DFT results

formula  space group  case  theory  remark  result  observed
Cu(111) with 1.1 Cl per nm² on its terrace  -  etch step *CuCl + *Cl → CuCl2(g) (the Cu is an adatom, and takes Cl from the terrace), 0.88 nm² cell  r2SCAN+rVV10  the saddle may be that of another motion  zero-point correction to the activation barrier -0.01 eV  -
SiH3F adsorbed on Ti5Si3(0001) exposing both Si and Ti atoms  -  -  r2SCAN+rVV10//rev-vdW-DF2  the same calculation in rev-vdW-DF2 missed its lab check; run without spin, with rev-vdW-DF2's change with spin added; the program warned about an electronic state  adsorption energy (negative if bound) -2.73 eV; formation energy (against HF(g), SiH4(g) and H2(g)) -3.88 eV  -
In-Ga-Zn oxide (amorphous, 5:1:6 metal atomic ratio)  -  In atom (neighbours O at 2.08, 2.13, 2.16 and 2.20 Å; H at 1.85 Å; nearest metal Zn at 2.81 Å; 1.85 Å from the defect) at interstitial H (charge -1; as H on metal; nearest metals In at 1.9 Å, Zn at 1.9 Å, Zn at 3.0 Å, In at 3.1 Å and In at 3.3 Å)  HSE06 ΔSCF on r2SCAN geometries  not checked against measurements; a learned potential made the glass; usually not the lowest form at this charge; without the cell's charged background, about 0.2 eV higher per unit of positive charge  core-level In 3d binding-energy shift (relative to its element's mean in the defect-free film) -0.19 eV  -
amorphous-phase In2O3  -  O atom (bonded to 4 In; 3.58 Å from the defect) at interstitial H (charge -1; as a hydroxyl; nearest metals In at 2.6 Å, In at 2.7 Å, In at 2.7 Å, In at 2.8 Å and In at 2.9 Å)  HSE06 on r2SCAN geometries  such values missed their lab check; a learned potential made the glass; it may ionize in a larger cell; metals trap two of the electrons, and in HSE06 such forms are almost never as stable as charge +1  quadrupole coupling C_Q of ¹⁷O -2.51 MHz  -
thermal ALD of PtSi on Si-terminated PtSi(011) (axes b < a < c) from Pt(PF3)4, then SiH2Cl2  -  doses: 10 Pa for 2 s then 100 Pa for 10 s, with 5 s purges  a mean-field microkinetic model on optB88-vdW//rev-vdW-DF2 (worse than guessing on published processes)  this model missed its lab check; growth from the precursor alone may be false; saturation is unsure, as dense layers rebuild the surface; unlimited, CVD-like growth from an endless supply of gas, off the film's composition, with solid PtP2 favoured  net Pt growth per cycle (300 °C) 6.2 atoms/nm²; net Si growth per cycle (300 °C) 0.00 atoms/nm²  -
low-density a-InGaZnO4 model with ρ = 4.75 g·cm⁻³  -  In atom (bonded to 5 O at 2.09 to 2.12 Å), quenched, defect-free, sample ID 8  DFT (r2SCAN)  such values missed their lab check, which had only other elements; a learned potential made the glass  quadrupole coupling C_Q of ¹¹⁵In 239 MHz; field-gradient asymmetry η 0.23  -
SiOCH, modeled as methylated amorphous SiO2 with 2.8 Si-CH3 and 1.4 OH per nm²  -  reaction O-H* + AlMe2(OiPr) → O-AlMe2* + iPrOH (AlMe2(OiPr) = isopropoxodimethylaluminium), A = 1.45 nm², P = 10 Pa  transition-state theory on rev-vdW-DF2//r2SCAN+rVV10  not checked against measurements; an upper limit; one patch of a glass that a learned potential made; the slab may have a lower form  Arrhenius activation energy of desorption of the gaseous product (250 °C) 1.21 eV; log10 of the rate constant of desorption of the gaseous product in s⁻¹ (250 °C) 6.4  -
an isolated pair of neutral Si and Mn atoms  -  lowest electronic state found, relative to the separate atoms  scalar-relativistic MP2  not checked against measurements  interaction energy (0.15 Å apart) 11839.5 eV; interaction energy (0.2 Å apart) 6774.7 eV; interaction energy (0.25 Å apart) 4327.4 eV; interaction energy (0.3 Å apart) 2870.6 eV; interaction energy (0.35 Å apart) 1938.2 eV; interaction energy (0.4 Å apart) 1353.5 eV  -
S in place of one Si atom in the top plane of the Ru/Si-terminated CsCl-type RuSi(110) surface  -  optimized geometry has S off its nominal site  BEEF-vdW on rescaled rev-vdW-DF2 geometries  the same calculation in rev-vdW-DF2 missed its lab check on pure metals  substitution energy (S taken from gaseous H2S minus H2, Si returned to solid Si) 0.45 eV; segregation energy (from the like site 4.2 Å deep, negative if this site is favored) -1.79 eV  -
alpha-TiBr3  -  -  rev-vdW-DF2  has imaginary modes; open d shells are described poorly without a U  volume 27.2 Å³ per atom  volume = 28.21 Å³/atom (diffraction)
ZrP2  Pnma  r2SCAN structure, axes b < a < c  r2SCAN+SOC  -  product ρλ of resistivity and mean free path (constant mean free path, along a) 39.0 ×10⁻¹⁶ Ω m²; product ρλ of resistivity and mean free path (constant mean free path, along b) 50.4 ×10⁻¹⁶ Ω m²; product ρλ of resistivity and mean free path (constant mean free path, along c) 96.4 ×10⁻¹⁶ Ω m²; product ρλ of resistivity and mean free path (constant mean free path, from the conductivity's mean over directions) 53.7 ×10⁻¹⁶ Ω m²  -
antiparallel SnS2 (top)/HfS2 (bottom) bilayer during a lateral shift from AbC AcB to AbC BaC stacking  -  sites labeled bottom to top, uppercase for anions and lowercase for cations, strained to the same lattice parameter  optB86b-vdW  not checked against measurements; sensitive to the choice of valence shells  interlayer binding energy (in AbC AcB stacking) 20.64 meV/Å²; sliding barrier (out of AbC AcB stacking) 19.52 meV per unit cell; sliding barrier per area (out of AbC AcB stacking) 1.701 meV/Å²; sliding barrier (out of AbC BaC stacking) 8.59 meV per unit cell; peak interlayer shear stress (out of AbC AcB stacking) 371 MPa  -